DFT results

crystal & method & length of lattice vector a [Å] & experiment \\
\hline
beta-plumbous fluoride & r2SCAN0 & 5.903 & a = 5.94 Å \\